beta-NaAlO2 | HSE06 hybrid DFT | calculated minimum direct band gap: 5.81 eV
Ta2Ru3Sn2 in R3m, no. 160 | r2SCAN meta-GGA | calculated minimum direct band gap: 1.09 eV
SnBr2F2 in C2/c, no. 15 | HSE06 hybrid DFT | calculated minimum direct band gap: 3.69 eV | calculated electronic band gap E_g with SOC included: 3.60 eV
Ag6CdBr8 in Fm-3m, no. 225 | HSE06 hybrid DFT | calculated minimum direct band gap: 2.14 eV
Li2BeSiO4 in Pc, no. 7 | HSE06 hybrid DFT | calculated minimum direct band gap: 8.32 eV | ρ: 2.72 g/cm³ | decomposition energy ΔE_d (compound minus competing phases): -34 meV atom⁻¹; vs experiment: density 2.69 g/cm³ (liberite)
Na3OBr in Pm-3m | HSE06 hybrid DFT | calculated minimum direct band gap: 3.40 eV
Na2SnO3 in C2/c | HSE06 hybrid DFT | calculated minimum direct band gap: 4.45 eV | calculated electronic band gap E_g with SOC included: 4.40 eV | ρ: 4.88 g/cm³ | decomposition energy ΔE_d (compound minus competing phases): -91 meV atom⁻¹; vs experiment: band gap 4.2 eV (powder, diffuse reflectance at room temperature)
LaSiTe3 in P21/c, no. 14 | HSE06 hybrid DFT | calculated minimum direct band gap: 2.22 eV
La3BiO6 in Pbca, no spin | r2SCAN meta-GGA | calculated minimum direct band gap: 3.38 eV
AgHg2AlS4 in I-42m, no. 121 | r2SCAN meta-GGA | calculated minimum direct band gap: 0.91 eV
HgCN5H2 in P21/c, no. 14 | HSE06 hybrid DFT | calculated minimum direct band gap: 4.63 eV | calculated electronic band gap E_g with SOC included: 4.47 eV
Cs2CaH4 in I4/mmm, no. 139 | HSE06 hybrid DFT | calculated minimum direct band gap: 4.09 eV | calculated electronic band gap E_g with SOC included: 4.07 eV
LaTeI in Pmmn | HSE06 hybrid DFT | calculated minimum direct band gap: 2.72 eV | calculated electronic band gap E_g with SOC included: 2.47 eV | ρ: 4.44 g/cm³ | decomposition energy ΔE_d (compound minus competing phases): 34 meV atom⁻¹
KAgBiCl5 in P-1, no. 2, non-spin-polarized | HSEsol | calculated minimum direct band gap: 3.43 eV | ρ: 3.56 g/cm³
PbAc2I2 in R-3m, no. 166 | HSE06 hybrid DFT | calculated minimum direct band gap: 0.88 eV
AgCuZnSnTe4 in I-4, no. 82 | HSE06 hybrid DFT | calculated minimum direct band gap: 0.65 eV